We ran DFT-LDA on Fe₂LaCaC₂ (Imma) and found that its volume is 16 Å³ per atom.
We ran r2SCAN meta-GGA on VTi₄HfN₆ (P4/mmm) and found that its volume is 10 Å³ per atom.
We ran r2SCAN meta-GGA on ZnBeGeTe₄ (I-4) and found that its volume is 29 Å³ per atom.
When Al₃NiPtIr (P4mm) is calculated with DFT-LDA, the volume is 13 Å³ per atom.
When mercuric telluride (HgTe) (F-43m) is calculated with r2SCAN meta-GGA, the volume is 36 Å³ per atom. In the lab, it shows a volume of 33.85 Å³/atom (diffraction).
We ran DFT (PBEsol) on omega-titanium and found that its volume is 16 Å³ per atom. In experiments on Ti (P63/mmc), the volume is 17.66 Å³/atom (diffraction).
When AlInPSb (Pmm2) (at p = 1 GPa) is calculated with DFT (PBEsol), the volume is 27 Å³ per atom.
When PbSiCSn (R3m) is calculated with PET-OMat-S (machine-learned potential), the volume is 23 Å³ per atom.
When MgS (F-43m) is calculated with r2SCAN meta-GGA, the volume is 23 Å³ per atom. Experimentally, MgS (Fm-3m) has a volume of 17.61 Å³/atom (diffraction).
When AgMnSc₂C (P4/mmm) is calculated with MACE-MPA-0 (machine-learned potential), the volume is 16 Å³ per atom.
When CuYOS (P4/nmm) (at p = 5 GPa) is calculated with PET-OMat-S (machine-learned potential), the volume is 14 Å³ per atom.
We ran MACE-MPA-0 (machine-learned potential) on CuAu (Pm-3m) and found that its volume is 15 Å³ per atom. Experiment gives CuAu (P4/mmm) a volume of 14.39 Å³/atom (diffraction).
We ran DFT (PBEsol) on ordered K₀.₅Na₁.₅Se (P-4m2) and found that its volume is 29 Å³ per atom.
When IrTi₅ (Cmmm) is calculated with MACE-MPA-0 (machine-learned potential), the volume is 16 Å³ per atom.
When Hf3VCN2 (I4mm) is calculated with MACE-MPA-0 (machine-learned potential), the volume is 13 Å³ per atom.
We ran PBEsol+D3(BJ) on Bi₂SnCdK₂ (P3m1) and found that its volume is 37 Å³ per atom.
When CuSi₂P₃ (Imm2) is calculated with DFT (PBEsol), the volume is 18 Å³ per atom.
We ran r2SCAN meta-GGA on ordered LaTe₀.₅S₀.₅ (R-3m) and found that its volume is 30 Å³ per atom.
We ran DFT (PBEsol) on BaAgAuSiSe4 (C2) and found that its volume is 26 Å³ per atom.
When CdZnSrF₆ (P312) (+1% (0001) biaxial strain) is calculated with AM05, the volume is 16 Å³ per atom.
When CdMgSSe (P3m1) (at p = 4 GPa) is calculated with PET-OMat-S (machine-learned potential), the volume is 25 Å³ per atom.
We ran SG4 on ZnPt₂Au (I-4m2) and found that its volume is 15 Å³ per atom.
We ran vdW-DF2 on AlInSSe (Pm) and found that its volume is 29 Å³ per atom.
We ran HSE06 hybrid DFT on CsRb2Na3P2 (R-3m) and found that its volume is 36 Å³ per atom.
When Ag2AsS3 (Imm2) is calculated with optB88-vdW, the volume is 23 Å³ per atom.
When Ba3NAs (P63/mmc) is calculated with PET-OMAD-S+D3(BJ) (machine-learned potential), the volume is 28 Å³ per atom.
We ran r²SCAN+D4 on CS₁₄ (R-3m) (at p = 1.5 GPa) and found that its volume is 23 Å³ per atom. As measured, CS14 (R-3m) at ambient pressure has a volume of 25.30 Å³/atom (diffraction).
We ran r2SCAN meta-GGA on Mg5SeS2Te2 (Imm2) and found that its volume is 27 Å³ per atom.
When AlPtSi (P4/nmm) is calculated with optB86b-vdW, the volume is 17 Å³ per atom.
When InGa₅PBi₅ (Pmm2) is calculated with r2SCAN meta-GGA, the volume is 31 Å³ per atom.
When Pb₂Cd₂SeTe₃ (R3m) is calculated with DFT (PBEsol), the volume is 38 Å³ per atom.
When yttrium tantalate (YTaO₄) (Cmc2₁) is calculated with HSEsol, the volume is 13 Å³ per atom. As measured, YTaO4 (P2/c) has a volume of 12.22 Å³/atom (diffraction).